We ran PBE on YInSi2O7 (C2) and found that its volume is 12.8 Å³ per atom. We ran EAM (force field) on NiTa2 (Fm-3m) and found that its volume is 16.7 Å³ per atom. In experiments on NiTa2 (I4/mcm), the volume is 15.55 Å³/atom (diffraction). When MgPbPt6O8 (Pm-3) is calculated with LDA, the volume is 11.7 Å³ per atom. We ran PBE on In4GaAlP6 (Pm) (+1.5% uniaxial strain along [100]) and found that its volume is 24.6 Å³ per atom. When MgCdSn2O6 (R3) (at 2.5 GPa) is calculated with SevenNet-l3i5 (machine-learned potential), the volume is 12.4 Å³ per atom. We ran SevenNet-l3i5+D3(BJ) (machine-learned potential) on TiGeO4 (Cmmm) and found that its volume is 10.0 Å³ per atom. When HfTiSe4 (I41/amd) is calculated with r2SCAN, the volume is 25.8 Å³ per atom. When Hg2SSe (P3m1) is calculated with PBE, the volume is 28.8 Å³ per atom. We ran PBE on Na2ClI (R-3m) and found that its volume is 28.8 Å³ per atom. We ran PET-OMat-S (machine-learned potential) on HfZr2Ni3 (Amm2) (+3.6% uniaxial strain along [100]) and found that its volume is 16.7 Å³ per atom. We ran PBEsol on Na2TiMoO6 (R3) (+3% biaxial strain in the (0001) plane) and found that its volume is 11.8 Å³ per atom. When ZrTiO4 (I-4m2) is calculated with PBEsol, the volume is 12.8 Å³ per atom. We ran AM05 on ScGaN2 (R-3m) and found that its volume is 10.3 Å³ per atom. When TiSi2O6 (C2) (-2% uniaxial strain along [010]) is calculated with rigid-ion Morse (force field), the volume is 14.1 Å³ per atom. When Zr2Ti3N5 (C2/m) is calculated with PBE, the volume is 10.7 Å³ per atom. When MoIrSiGe (Pmm2) is calculated with PET-OMAD-S (machine-learned potential), the volume is 13.8 Å³ per atom. We ran PBEsol on ZrTi3Si8 (C222) and found that its volume is 14.5 Å³ per atom. When ZnGeN2 (Pmn21) is calculated with AM05, the volume is 11.6 Å³ per atom. Experimentally, ZnGeN2 (Pna21) has a volume of 11.40 Å³/atom (diffraction). When GaAl2As3 (P3m1) (-1.2% biaxial strain in the (0001) plane) is calculated with PBE, the volume is 23.2 Å³ per atom. We ran PBE+U on CsK2V8O17 (Cm) and found that its volume is 13.4 Å³ per atom. We ran MACE-MPA-0 (machine-learned potential) on Mg3S2Se (P3m1) (at 4 GPa) and found that its volume is 23.0 Å³ per atom. We ran PBE+D3(BJ) on In3Al2As3Bi2 (R3m) and found that its volume is 30.3 Å³ per atom. When GeSi3O8 (Fmm2) (at 6 GPa) is calculated with PET-MAD-S 1.6 (machine-learned potential), the volume is 17.5 Å³ per atom. We ran r²SCAN+D3(BJ)-ATM on MgZnO2 (R3m) (-1.2% biaxial strain in the (0001) plane) and found that its volume is 11.5 Å³ per atom. We ran Stillinger-Weber (force field) on Zn3SSe2 (I-4m2) and found that its volume is 21.9 Å³ per atom. When GeSn2N4 (P21/m) (-1% uniaxial strain along [001]) is calculated with PBEsol, the volume is 15.1 Å³ per atom. When Zr3WRu2Si3 (Amm2) is calculated with PBE, the volume is 16.3 Å³ per atom. When Pd3Ni3Mn2N2 (P4mm) (-1.6% uniaxial strain along [001]) is calculated with SevenNet-l3i5 (machine-learned potential), the volume is 12.5 Å³ per atom. We ran PET-MAD-S 1.6 (machine-learned potential) on Hf3Ti4N7 (R-3m) and found that its volume is 10.4 Å³ per atom. We ran r2SCAN on cubic V3Si (+1% biaxial strain in the (111) plane) and found that its volume is 12.9 Å³ per atom. Experiment gives unstrained V3Si (Pm-3n) a volume of 13.03 Å³/atom (diffraction). When BaPbTi2O6 (Amm2) is calculated with r2SCAN, the volume is 12.8 Å³ per atom. We ran PET-MAD-S 1.6 (machine-learned potential) on Ga3AlP2Sb2 (P3m1) and found that its volume is 24.5 Å³ per atom.